DFT results

Cs2AgSbCl6 double perovskite (space group Fm-3m) by CHGNet 0.3.0 (machine-learned potential) -> volume per atom 31.8 Å³ per atom [lab value: volume = 30.32 Å³/atom (213 K, diffraction)]
Al2ScInN4 (space group P4mm) by r2SCAN meta-GGA -> volume per atom 10.4 Å³ per atom
Pb₃CdF₈ (space group Pm3̄m) by DFT (PBEsol) -> volume per atom 15.9 Å³ per atom
rock-salt NaCl (space group Fm-3m) by PET-OMAD-S (machine-learned potential) -> volume per atom 22.1 Å³ per atom [lab value: volume = 22.19 Å³/atom (diffraction)]
fluorite-type LuH2 (space group Fm-3m) by PET-OMAD-S (machine-learned potential) -> volume per atom 10.2 Å³ per atom [lab value: volume = 10.62 Å³/atom (diffraction)]
B₂NP (space group P3m1), -0.75% equibiaxial strain in (0001) by PET-OMat-S (machine-learned potential) -> volume per atom 8.7 Å³ per atom
Lu (space group P6₃/mmc) by DFT (PBE) -> volume per atom 28.9 Å³ per atom [lab value: volume = 29.69 Å³/atom (diffraction)]
GaIn₂P₂As (space group I4̄m2) by PBE+D3 -> volume per atom 25.1 Å³ per atom
B1 CaO, P = 20 GPa by PBE+D3 -> volume per atom 12.1 Å³ per atom [lab value: CaO (Fm-3m) at ambient pressure: volume = 13.95 Å³/atom (298 K, diffraction)]
zinc-blende CdTe (space group F4̄3m), -3% [001] uniaxial strain by Stillinger-Weber (force field) -> volume per atom 34.0 Å³ per atom [lab value: unstrained CdTe (F-43m): volume = 34.01 Å³/atom (diffraction)]
rock-salt YS (space group Fm-3m) by SevenNet-0 (machine-learned potential) -> volume per atom 21.3 Å³ per atom [lab value: volume = 20.65 Å³/atom (diffraction)]
3C-SiC (space group F4̄3m), -2.4% equibiaxial strain in (001) by MEAM (force field) -> volume per atom 10.0 Å³ per atom [lab value: unstrained SiC (F-43m): volume = 10.35 Å³/atom (diffraction)]
wurtzite BeO, -1.5% equibiaxial strain in (0001) by DFT (PBEsol) -> volume per atom 6.7 Å³ per atom [lab value: unstrained BeO (P63mc): volume = 6.90 Å³/atom (diffraction)]
Au (space group Fm3̄m) by EAM (force field) -> volume per atom 16.8 Å³ per atom [lab value: volume = 16.96 Å³/atom (diffraction)]
Hf2CN (space group R-3m) by r2SCAN meta-GGA -> volume per atom 12.1 Å³ per atom
chalcopyrite-type NaPN₂, +4.5% equibiaxial strain in (001) by DFT (PBEsol) -> volume per atom 11.3 Å³ per atom [lab value: unstrained NaPN2 (I-42d): volume = 10.78 Å³/atom (diffraction)]
AlInPAs (space group P3m1), +0.75% equibiaxial strain in (0001) by PET-MAD-S 1.6+D3(BJ) (machine-learned potential) -> volume per atom 24.2 Å³ per atom
cooperite (PtS), -4.5% equibiaxial strain in (001) by DFT (PBE) -> volume per atom 18.1 Å³ per atom [lab value: unstrained PtS (P42/mmc): volume = 18.36 Å³/atom (diffraction)]
CrTiC₂ (space group R3̄m) by DFT (PBEsol) -> volume per atom 8.9 Å³ per atom
K4ICl3 (space group Pm-3m) by r2SCAN+D4 -> volume per atom 34.7 Å³ per atom
AlNb₂C MAX phase (space group P6₃/mmc), +3.6% [0001] uniaxial strain by PET-OMAD-S (machine-learned potential) -> volume per atom 14.6 Å³ per atom
cubic Rb₂Se, -0.75% equibiaxial strain in (001) by PET-OMat-S+D3(BJ) (machine-learned potential) -> volume per atom 42.1 Å³ per atom [lab value: unstrained Rb2Se (Fm-3m): volume = 42.97 Å³/atom (diffraction)]
tetragonal CsO₂ by r2SCAN meta-GGA -> volume per atom 23.0 Å³ per atom [lab value: volume = 24.55 Å³/atom (diffraction)]
B2 ScCd (space group Pm-3m) by AM05 -> volume per atom 20.9 Å³ per atom